DFT results

Task: estimate the GFN1-xTB (tight binding) result for WNb2S4Se2 in P3m1, no. 156 (biaxial ε∥ = +3%, (0001) plane) (remark: doubtful: it relaxed to a cell whose proportions differ from the given one's by over 8%).
Answer: volume 18.3 Å³/atom

Task: estimate the DFT-PBEsol result for PtSn4-type IrSn4 (uniaxial strain ∥ [001]: -2%) (remark: doubtful).
Answer: density of states within about 0.2 eV of the Fermi level 0.386 states/eV per atom and energy relative to the unstrained cell 3.864 meV/atom

Task: estimate the r2SCAN+D3(BJ) result for AuCl3 in P21/c (at 8 GPa).
Answer: longest distance from Au to its first shell of neighbours 2.333 Å and change in volume -22.27 %

Q: What does DFT (r2SCAN) give for MnFeCo3Ni3 in Cccm, no. 66 (biaxial ε∥ = +2%, (001) plane)?
A: The net magnetic moment is 1.74 μB/atom.

Task: estimate the r2SCAN+SOC result for iridium monosilicide (IrSi) in Pm-3m, no. 221.
Answer: density of states within about 0.2 eV of the Fermi level 1.123 states/eV per atom

Q: What does BEEF-vdW give for Y4AlAs5 in I4/m, no. 87 (remark: doubtful: it includes the strain energy of another functional's geometry)?
A: The formation energy is -1.16 eV/atom.

Q: What does PET-OMAD-S (machine-learned potential) give for In3Al2P3As2 in R3m, no. 160?
A: The bulk modulus is 66 GPa.

Q: What does DFT-PBEsol give for Co3Cu2Ni in C2/m, no. 12?
A: The net magnetic moment is 0.89 μB/atom.

Task: estimate the TPSS result for cubic calcium metasilicate perovskite in Pm-3m, no. 221.
Answer: mean electron effective mass 0.40 m_e

Task: estimate the mBEEF result for K2WF6 in P-62m, no. 189 (remark: doubtful: it includes the strain energy of another functional's geometry).
Answer: formation energy -2.37 eV/atom

Q: What does DFT-PBEsol give for SnSi3 in Pmmn, no. 59?
A: The volume is 23.2 Å³/atom.

Q: What does hybrid DFT (HSE06) give for RuIn3 in P4_2/mnm, no. 136 (uniaxial strain ∥ [100]: +1%)?
A: The calculated band gap is 0.55 eV.

Q: What does mBJ give for Si8H19AlCl2N2 in P2_1, no. 4?
A: The calculated band gap is 4.96 eV.

Q: What does r2SCANh give for HfMnO4 in P21/c?
A: The calculated smallest direct gap is 2.089 eV and the largest spin moment on one atom is 2.885 μB.

Task: estimate the DFT-PBEsol result for Ca2V2N3 in C2/m, no. 12.
Answer: density of states within about 0.2 eV of the Fermi level 0.370 states/eV per atom

Task: estimate the HSEsol result for actinium oxide (Ac2O3) in P-3m1, no. 164 (biaxial ε∥ = -2%, (0001) plane).
Answer: calculated band gap 4.76 eV

Task: estimate the DFT (LDA) result for IrCo2NiGe4 in Pm, no. 6.
Answer: formation energy -0.35 eV/atom

Q: What does DFT (r2SCAN) give for Eu2Rh2Al8SiGe3 in I4mm (at 4 GPa)?
A: The density of states within about 0.4 eV of the Fermi level is 0.456 states/eV per atom and the largest spin moment on one atom is 6.472 μB.

Q: What does DFT-PBEsol give for Al3B2P5 in I-4m2 (on the lattice of Al3B2As5)?
A: The hole mass (harmonic mean over directions) is 0.344 m_e.

Task: estimate the DFT-PBEsol result for Ca2GeSb2 in Cmc2_1, no. 36 (remark: doubtful: the gap is so narrow that the bands may be crossed or inverted).
Answer: calculated band gap 0.14 eV

Q: What does HSEsol give for Co3NiAl2 in Cm, no. 8 (biaxial ε∥ = +0.8%, (100) plane)?
A: The density of states within about 0.2 eV of the Fermi level is 0.255 states/eV per atom, the spin polarisation near the Fermi level is -15.77 % and the largest spin moment on one atom is 1.788 μB.

Task: estimate the hybrid DFT (HSE06) result for Be4Zn2Se5Te in P3m1, no. 156 (biaxial ε∥ = +0.5%, (0001) plane).
Answer: calculated band gap 2.88 eV

In experiments on unstrained InBi (P4/nmm), the volume is 29.88 Å³/atom (diffraction).
Q: What does DFT (r2SCAN) give for InBi in P4/nmm (+2.4% biaxial strain in the (110) plane)?
A: The volume is 32.4 Å³/atom.

Task: estimate the PET-OMat-S (machine-learned potential) result for BaAgGa3 in I4mm.
Answer: bulk modulus 44 GPa